Calculated properties

| crystal | space group | system | theory | remark | result | measured |
|---|---|---|---|---|---|---|
| Mn3Pt | Pm-3m | - | rVV10 | not the ground state | density of states within about 0.2 eV of the Fermi level 1.229 states/eV per atom; spin polarisation near the Fermi level 15.54 %; largest spin moment on one atom 0.721 μB | ordered moment = 3 μB (for Mn, 77 K, neutron powder diffraction) |
| TaAlBa2O6 | Fm-3m | - | DFT-PBE | - | transverse speed of sound in a polycrystal 3.719 km/s; elastic Debye temperature 521.8 K | - |
| Mg2Zn3O5 | R3m | -2.25% biaxial strain in the (11-20) plane, other dimensions held | PBE+D3(BJ) | - | calculated band gap 1.30 eV | Zn0.6Mg0.4O (alloy, wurtzite, P63mc): optical gap = 4.35 eV (film, 298 K, direct-gap plot, excitonic edge, barrier layer, optical transmittance) |
| Ni8SiGe7 | Pm | +2.4% biaxial strain in (001), no Poisson relaxation | DFT-PBEsol | - | mean distance to the nearest neighbour 2.345 Å; shortest distance from Ni to its first shell of neighbours 2.289 Å; longest distance from Ni to its first shell of neighbours 2.919 Å | - |
| Mo2Ti2ZrHfN6 | Pm | +1% equibiaxial strain in (001) | DFT-r2SCAN | - | longest distance from Zr to its first shell of neighbours 2.260 Å; strain normal to the (001) plane -0.855 % | - |
| FePt2Ni9 | Cmmm | - | DFT-PBE | - | density of states within about 0.4 eV of the Fermi level 1.286 states/eV per atom; spin polarisation near the Fermi level -55.98 %; largest spin moment on one atom 2.919 μB | - |
| TiAl | P-6m2 | -1% biaxial strain in the (0001) plane | PET-OMat-S (machine-learned potential) | without LO-TO splitting | highest zone-center phonon frequency 339 cm-1 | - |
| InS | - | sheet, -1.5% uniaxial strain in its plane, at right angles to a shortest lattice vector | DFT-PBEsol | - | ionization energy 6.39 eV | - |
| ZnSnS2 | P-6m2 | - | rev-vdW-DF2 | - | lattice constant a 3.835 Å; lattice constant c 17.18 Å; density 3.769 g/cm³; mean distance to the nearest neighbour 2.439 Å | - |
| CdGeS2 | I4/mcm | - | revTPSS | - | density of states at the Fermi level 0.356 states/eV per atom | - |
| PdSeS | Pca21 | +1.5% biaxial strain in the (010) plane | rev-vdW-DF2 | - | lattice constant a 5.770 Å; lattice constant b 7.102 Å; lattice constant c 5.859 Å; density 6.016 g/cm³; mean distance to the nearest neighbour 2.310 Å; shortest distance from S to its first shell of neighbours 2.274 Å | - |
| Ti3HfSi3Ge | Pm | +1.2% equibiaxial strain in (010) | DFT-PBE | - | calculated band gap 0.00 eV | - |
| NbTiCSi | R3m | - | DFT-PBE | - | density of states within about 0.2 eV of the Fermi level 0.614 states/eV per atom; mean Fermi velocity 4.071 10⁵ m/s | - |
| VCdLi2F7 | Imma | - | PBE+U | - | volume 13.0 Å³/atom | - |
| AlTa2C3 | Cmcm | - | DFT-PBEsol | - | formation energy -0.36 eV/atom | - |
| rock-salt VN | - | - | GFN1-xTB (tight binding) | - | shear modulus (Hill average) 44.07 GPa; Young's modulus (Hill average) 121.3 GPa; elastic constant C11 214.2 GPa; elastic constant C12 137.2 GPa; elastic constant C44 48.24 GPa; Poisson's ratio (Hill average) 0.376 | shear modulus = 142 GPa (NaCl type), Young's modulus = 357 GPa (NaCl type); VN (Fm-3m): C12 = 135 GPa (film, line-focus acoustic microscopy), Poisson's ratio = 0.256 (film, VRH average of measured elastic constants); VN (cubic, Fm-3m): C11 = 537 GPa (epitaxial single-crystal film on MgO(001), 2.6 um thick, SAW velocity directional variation), C44 = 138 GPa (epitaxial single-crystal film on MgO(001), 1.2 um thick, SAW velocity directional variation) |
| MoTiTe4 | P-6m2 | +2.25% shear, axes [1-100] and [11-20] | DFT-r2SCAN | - | density of states within about 0.2 eV of the Fermi level 0.236 states/eV per atom | - |
| antiperovskite SnCa3O | Pm-3m | - | DFT-HSE06 | - | calculated band gap 0.45 eV | - |
| GaBAsSb | R3m | under 1 GPa | DFT-PBEsol | doubtful | mean Fermi velocity 9.286 10⁵ m/s | - |
| mohite (SnCu2S3) | - | +1.2% equibiaxial strain in (001) | SevenNet-0 (machine-learned potential) | - | energy relative to the unstrained cell 1.685 meV/atom; mean in-plane stress, positive in tension 1.087 GPa | - |
| Co2Sr | Fd-3m | - | PET-OMat-S (machine-learned potential) | without LO-TO splitting | highest zone-center phonon frequency 174 cm-1 | - |
| NaSb3O9 | P6/mmm | - | DFT-PBEsol | without LO-TO splitting | highest zone-center phonon frequency 760 cm-1 | - |
| Al3Ga4N7 | R3m | - | PET-OMat-S (machine-learned potential) | - | formation energy -0.91 eV/atom | - |
| MnFe2Ni3 | P2/m | -0.75% biaxial strain in the (001) plane | DFT (LDA) | - | calculated band gap 0.00 eV | - |